Calculated properties

We ran hybrid DFT (HSE06) on Hg3In3AsP2Se3 [Cm, No. 8] and found that its calculated bandgap energy is 0.50 eV.

When beta-vanadium pentoxide (ε_biax = +1.2% in the (001) plane) is calculated with DD-r2SCANH, the calculated bandgap energy is 3.10 eV. Experiment gives unstrained V2O5 (Pmmn) a band gap of 2.1 eV.

We ran HSEsol on Li2SnN2 [P-3m1] and found that its calculated bandgap energy is 3.14 eV.

We ran DFT (LDA) on Nb4Pt [I4/m, No. 87] and found that its calculated bandgap energy is 0.00 eV.

When Cd3HgMn2Te6 [P3m1] is calculated with PBEsol+SOC (remark: not the ground state), the calculated bandgap energy is 0.00 eV.

We ran HSE12s on titanium arsenide [P-6m2, No. 187] (ε_biax = -1% in the (0001) plane) and found that its calculated bandgap energy is 0.00 eV. Experimentally, unstrained TiAs (P63/mmc) has a band gap of 0 eV (metallic, no gap).

When TlInCl2F4 [C2/m, No. 12] is calculated with DFT-PBEsol, the calculated bandgap energy is 1.11 eV.

When Fe2Pd [Fd-3m, No. 227] is calculated with DFT-PBEsol, the calculated bandgap energy is 0.00 eV.

We ran r2SCAN+SOC on InGa2Al [R-3m, No. 166] and found that its calculated bandgap energy is 0.00 eV.

We ran DD-RSH-CAM on BaSn2O3 [C2/c, No. 15] and found that its calculated bandgap energy is 2.10 eV.

When Ti2SeO [P-62m, No. 189] is calculated with hybrid DFT (HSE06), the calculated bandgap energy is 0.00 eV.

We ran MS-PBEl on SrAs2Se2S2 [P1, No. 1] and found that its calculated bandgap energy is 1.56 eV.

We ran hybrid DFT (HSE06) on Ti2WNi [Fm-3m, No. 225] (+1.5% [001] uniaxial strain) and found that its calculated bandgap energy is 0.00 eV.

When Ca3Al [P4/mmm, No. 123] (constrained to the Ca3Mg lattice) is calculated with HISS, the calculated bandgap energy is 0.00 eV.

We ran hybrid DFT (HSE06) on IrCoNi2Si2 [P4mm] (on the lattice of IrPdNi2Si2) and found that its calculated bandgap energy is 0.00 eV.

We ran DFT (LDA) on Au2Sn [P4/nmm, No. 129] and found that its calculated bandgap energy is 0.00 eV.